Formula  Space group  Case  Theory  Result  experimental value
Sr2MnVO6  P4/mmm  -  DFT-PBE  density 5.446 g/cm³; average nearest-neighbor distance 2.070 Å; a 3.880 Å; cell length c 7.638 Å; mean bond length between the Sr site and its 12 nearest neighbours 2.730 Å  -
AlPO4  I-42m  -  PBE+D3(BJ)  density 2.768 g/cm³; average nearest-neighbor distance 1.609 Å; a 5.492 Å; cell length c 4.851 Å; mean bond length between the O site and its 2 nearest neighbours 1.697 Å  AlPO4 (trigonal, P3121): density 2.56 g/cm³ (single crystal, 298 K)
Zn2VAsO7  C2/m  C2/m order with 0% unlike pairs  DFT-PBEsol  density 4.651 g/cm³; average nearest-neighbor distance 1.767 Å; a 10.44 Å; b lattice parameter 8.550 Å; cell length c 6.452 Å; conventional unit cell angle β 113.9 deg  -
rock-salt CsBr  Fm-3m  -4.5% biaxial strain in the (001) plane  DFT-PBE  density 3.784 g/cm³; average nearest-neighbor distance 3.527 Å; minimum first-shell distance around Cs 3.527 Å; longest Cs bond length in the first coordination shell 3.753 Å; (001) out-of-plane strain 1.620 %  unstrained CsBr (CsCl type, Pm-3m): density 4.44 g/cm³ (293 K)
PdSe2  No. 61  -  rev-vdW-DF2  density 7.273 g/cm³; average nearest-neighbor distance 2.509 Å; a 6.201 Å; b lattice parameter 6.222 Å; cell length c 6.257 Å; mean bond length between the Se site and its 3 nearest neighbours 2.554 Å  density 6.77 g/cm³ (distorted pyrite-type orthorhombic), a = 5.72, b = 5.8, c = 7.67 Å (diffraction, on the paper's own axes)
V2O5  C2/m  -  DFT-PBEsol  density 3.447 g/cm³; average nearest-neighbor distance 1.696 Å; a 11.53 Å; b lattice parameter 3.547 Å; cell length c 4.287 Å; conventional unit cell angle β 90.44 deg  V2O5 (orthorhombic, Pmmn): density 3.36 g/cm³
Ti3Al5  No. 123  -  DFT-PBE  density 3.606 g/cm³; average nearest-neighbor distance 2.770 Å; a 3.917 Å; cell length c 8.357 Å; mean bond length between the Ti site and its 12 nearest neighbours 2.830 Å  -
Y2In3N5  No. 71  -  DFT-r2SCAN  density 7.279 g/cm³; average nearest-neighbor distance 2.353 Å; a 3.370 Å; b lattice parameter 4.811 Å; cell length c 16.67 Å; mean bond length between the In site and its 6 nearest neighbours 2.370 Å  -